First-principles data

Pd2Si (P31m) by LDA => mean density of states in a window of roughly ±0.4 eV centred on EF 0.211 states/eV per atom
Bi3SbS4Br4 (Pm) by PBE+D3 => orientationally averaged effective hole mass (harmonic average) 1.053 mₑ
TiZrCN (P4/mmm), neutral V_Ti defect, relative to the pure elements, supercell of 32 atoms by PET-MAD-S 1.6 (machine-learned potential) => defect formation enthalpy ΔHf 4.50 eV
TiNbSi4 (Amm2), neutral V_Nb defect, relative to the pure elements, supercell of 30 atoms by r2SCAN (remark: doubtful: it includes the strain energy of another functional's geometry) => defect formation enthalpy ΔHf 1.98 eV
DyTaO4 (P2/c) by MACE-MPA-0 (machine-learned potential) (remark: not the ground state) => volume per atom 12.6 Å³ per atom; vs experimental value: volume 12.36 Å³/atom (diffraction)
Ag by SevenNet-l3i5 (machine-learned potential) => longitudinal wave velocity of the polycrystalline aggregate 3.508 km/s, polycrystalline shear wave velocity 1.476 km/s, θD from elastic constants 189.3 K; vs experimental value: longitudinal speed of sound 3.65 km/s (polycrystal, 295 K), transverse speed of sound 1.61 km/s (isotropic), Debye temperature 225 K (fcc)
Mo2STe3 (P3m1), Sb_S defect, 1/4 substitution by RPBE (remark: doubtful: it includes the strain energy of another functional's geometry) => energy of substitution 1.37 eV
Ge3Si7 (Cm), B_Si defect (site 2 of 7), 1/21 substitution by PBE (remark: doubtful: it includes the strain energy of another functional's geometry) => energy of substitution 0.93 eV
Cr2CGe MAX phase (P63/mmc), neutral H interstitial, 32-atom cell, from the pure elements by LDA (remark: doubtful: it includes the strain energy of another functional's geometry) => defect formation enthalpy ΔHf 0.77 eV
ZnAl(11-20) surface (R-3m), 7.2 Å thin film by WC (remark: doubtful: it includes the strain energy of another functional's geometry) => surface energy σ 1.13 J/m^2
VZn3(111) surface (Pm-3m), 4.3 Å thin film by LDA (VWN) (remark: doubtful: it includes the strain energy of another functional's geometry) => surface energy σ 1.83 J/m^2
Pd, Pt_Pd defect, 1/27 substitution by SevenNet-l3i5 (machine-learned potential) => energy of substitution -0.14 eV
GaAs(110) surface, 8.2 Å thin film by PBE => valence band maximum below the vacuum level 4.96 eV; vs experimental value: ionisation energy 5.56 eV ((110) face)
Fe2B (I4/mcm), neutral V_Fe defect, B-rich limit, 24-atom supercell by PBEsol => defect formation enthalpy ΔHf 1.71 eV
CoNi2Si6(100) surface (Immm), 5.6 Å thin film by MACE-MPA-0 (machine-learned potential) => surface energy σ 1.36 J/m^2
NiFe(100) surface (Pmmn), 6.3 Å thin film by PBEsol => surface energy σ 2.68 J/m^2
HfSnS2Se2 (Pm), sheet, number of layers: 1 by PBE+D3(BJ) => ΔEf -0.84 eV per atom
CuO(10-10) surface (P6_3mc), 5.4 Å thin film by LDA => mean density of states in a window of roughly ±0.2 eV centred on EF 0.706 states/eV per atom
NaCl-type NaH, Al_Na defect, 1/16 substitution by SCAN => theoretical max. energy gap near EF 1.818 eV, theoretical E_LUMO − E_HOMO 1.818 eV
HfS3 (P2_1/m), sheet, number of layers: 1 by PBE+D3(BJ) => valence band maximum below the vacuum level 5.88 eV
Pb3SSeTe (P3m1), Ag substituting for Pb (next to 3 S and 3 Se), 1 in 12 by LDA => theoretical E_LUMO − E_HOMO 0.000 eV
BaPbTi2O6 (Imm2), neutral V_O defect (site 3 of 3), relative to the pure elements, supercell of 30 atoms by MACE-MPA-0 (machine-learned potential) => defect formation enthalpy ΔHf 4.96 eV
Bi3SbSeTe5 (Cm), sheet, number of layers: 1 by PBE+D3(BJ) (remark: doubtful) => orientationally averaged effective hole mass (harmonic average) 0.442 mₑ
CdZn4Se5 (I-4m2), (100) surface, 8.1 Å film by PBEsol => theoretical electronic band gap 1.64 eV; vs experimental value: Cd0.2Zn0.8Se (alloy, zincblende, F-43m): band gap 2.37 eV (film, 300 K, spectroscopic ellipsometry)
MoSTe (Cm) by PBE+D3(BJ) => cell parameter a 13.57 angstrom, b-axis lattice constant 3.325 angstrom, length of lattice vector c 5.725 angstrom, ρ_calc 6.710 g/cm³, average distance from each atom to its closest neighbor 2.500 angstrom, β (conventional cell) 101.5 °
ZrPtS2Se2 (Pm), sheet, number of layers: 1 by rev-vdW-DF2 => electron effective mass m* 0.41 mₑ
bct Sn (I4/mmm) by PBE => mean density of states in a window of roughly ±0.4 eV centred on EF 0.529 states/eV per atom
BiSbSeTe2 (R3m), sheet, 1 layer by optB88-vdW => orientationally averaged effective hole mass (harmonic average) 0.569 mₑ
Cd2Zn4Se3Te3 (P3m1) by PBEsol => cell parameter a 4.239 angstrom, length of lattice vector c 20.91 angstrom
CSi7 (P-4m2), P substituting for Si (site 2 of 4), 1 in 28 by r2SCAN => cell parameter a 3.644 angstrom, length of lattice vector c 10.38 angstrom, mean dopant–neighbour distance over the 4 closest atoms 2.295 angstrom, relative variation of the volume per atom -0.767 %
LiCuS (P4_2/mmc) by r2SCAN => lowest zone-centre optic mode frequency (negative when imaginary) 48.79 cm⁻¹
Al3In(100) surface (I4/mmm), 6.3 Å thin film by PBEsol => surface energy σ 0.78 J/m^2